Computed values

Calculations on Zn₂SnS₄ (I-42m, #121) with DFT (r2SCAN) yield a high-frequency dielectric constant of 5.66, a lattice contribution to the static dielectric constant of 3.02, an optical refractive index of 2.38, a birefringence δ of 0.062, a sub-bandgap reflectance of 0.167 and an αe of 22.9 Å³ per formula unit.
With r2SCAN+U+rVV10 and HSE06, we obtain for CdI2-type TiCl2 (P-3m1) a high-frequency dielectric constant of 3.44, a lattice contribution to the static dielectric constant of 1.15, an optical refractive index of 1.86, a birefringence δ of 0.251, a sub-bandgap reflectance of 0.090 and an αe of 7.38 Å³ per formula unit.
With r2SCAN and r2SCAN+rVV10, we obtain for 3R-MoS2 (R3m) a high-frequency dielectric constant of 11.9, a lattice contribution to the static dielectric constant of 0.09, an optical refractive index of 3.44, a birefringence δ of 1.418, a sub-bandgap reflectance of 0.302 and an αe of 10.1 Å³ per formula unit. Experimentally, it has a refractive index of 4.12 (3-layer polytype, at 1520 nm, in the basal plane, s-SNOM imaging of waveguide modes). Experimentally, MoS2 (2H, P63/mmc) has an electronic permittivity of 6.25 (single crystal, along c, 298 K, infrared reflectance). Experimentally, MoS2 (layered, uniaxial, P63/mmc) has a size of the birefringence of 1.34 (at 1550 nm, optically negative, spectroscopic ellipsometry).
Calculations on gadolinium aluminate (R-3c, #167) with hybrid DFT (HSE06) yield a high-frequency dielectric constant of 4.00, an optical refractive index of 2.00, a birefringence δ of 0.036, a sub-bandgap reflectance of 0.111 and an αe of 6.14 Å³ per formula unit.
With DFT (r2SCAN), we obtain for potassium orthosilicate (P2₁/c, #14) a high-frequency dielectric constant of 2.49, a lattice contribution to the static dielectric constant of 4.65, an optical refractive index of 1.58, a birefringence δ of 0.008, a sub-bandgap reflectance of 0.050 and an αe of 12.5 Å³ per formula unit.
With r2SCAN and r2SCAN+rVV10, we obtain for AgC3O2N4H3 (P-1) a high-frequency dielectric constant of 3.04, a lattice contribution to the static dielectric constant of 2.10, an optical refractive index of 1.74, a birefringence δ of 0.228, a sub-bandgap reflectance of 0.073 and an αe of 12.8 Å³ per formula unit.
With hybrid DFT (HSE06), we obtain for Ba₃Fe₂PtO₉ (P6₃mc, #186) a high-frequency dielectric constant of 7.73, an optical refractive index of 2.78, a birefringence δ of 0.397, a sub-bandgap reflectance of 0.222 and an αe of 32.7 Å³ per formula unit.
Calculations on CaPS4 (P-1) with r2SCAN and r2SCAN+rVV10 yield a high-frequency dielectric constant of 4.39, a lattice contribution to the static dielectric constant of 2.35, an optical refractive index of 2.09, a birefringence δ of 0.207, a sub-bandgap reflectance of 0.125 and an αe of 18.9 Å³ per formula unit.
With DFT (r2SCAN), we obtain for KNaPrNbO₅ (P4/nmm, #129) a high-frequency dielectric constant of 3.37, a lattice contribution to the static dielectric constant of 9.49, an optical refractive index of 1.84, a birefringence δ of 0.059, a sub-bandgap reflectance of 0.087 and an αe of 14.5 Å³ per formula unit.
Calculations on SrMgP₃O₂N₅ (P2₁/c, #14) with hybrid DFT (HSE06) yield a high-frequency dielectric constant of 3.47, an optical refractive index of 1.86, a birefringence δ of 0.053, a sub-bandgap reflectance of 0.091 and an αe of 15.2 Å³ per formula unit.
Calculations on MgIn₂HfO₆ (R3, #146) with DFT (r2SCAN) yield a high-frequency dielectric constant of 4.06, a lattice contribution to the static dielectric constant of 9.55, an optical refractive index of 2.02, a birefringence δ of 0.060, a sub-bandgap reflectance of 0.113 and an αe of 14.6 Å³ per formula unit.
Calculations on CsBF4 (Pnma) with DFT (r2SCAN) yield a high-frequency dielectric constant of 1.88, a lattice contribution to the static dielectric constant of 2.88, an optical refractive index of 1.37, a birefringence δ of 0.005, a sub-bandgap reflectance of 0.025 and an αe of 5.77 Å³ per formula unit. Experiment gives CsBF4 (Pnma) a refractive index of 1.36 (barite type, at 589 nm, single value).